Benchmark for ThNi2H2 (P6/mmm)

Volume: calculated: r²SCAN+rVV10 11.17 Å³/atom; MS2 11.01 Å³/atom; PBEsol 11.02 Å³/atom; LDA 10.79 Å³/atom; r²SCAN 11.29 Å³/atom; SevenNet-0 (machine-learned potential) 11.43 Å³/atom | experiment: 10.25 Å³/atom (diffraction)
Lattice constant c: calculated: r²SCAN 3.499 Å | experiment: 3.951 Å (diffraction)
Lattice constant a: calculated: r²SCAN 4.319 Å | experiment: 3.87 Å (diffraction)